When rhombohedral Ga2Au2LaMg2 in No. 166 is calculated with PET-MAD-S 1.6 (machine-learned potential), the V/N is 21.2 Å3/atom.
We ran DFT (PBEsol) on monoclinic PdHfZr2Si4 in No. 6 (+2.4% [100] uniaxial strain) and found that its V/N is 16.7 Å3/atom.
We ran r2SCAN meta-GGA on Pb3SnHf2O9 in P4/mmm (at 1.5 GPa) and found that its V/N is 13.7 Å3/atom.
When tetragonal RbCs3Se2 in No. 115 is calculated with r2SCAN meta-GGA, the V/N is 48.6 Å3/atom.
We ran DFT (PBEsol) on orthorhombic ZrAg3Se4 in No. 42 and found that its V/N is 26.3 Å3/atom.
When SnWS4 in R3m is calculated with r2SCAN+rVV10, the V/N is 20.4 Å3/atom.
When PtPdSi2 in P21/m (+2.4% biaxial strain in the (010) plane) is calculated with r2SCAN meta-GGA, the V/N is 15.2 Å3/atom.
When trigonal K2GeF6 is calculated with vdW-DF-cx, the V/N is 14.6 Å3/atom. As measured, it has a volume of 14.13 Å³/atom (diffraction).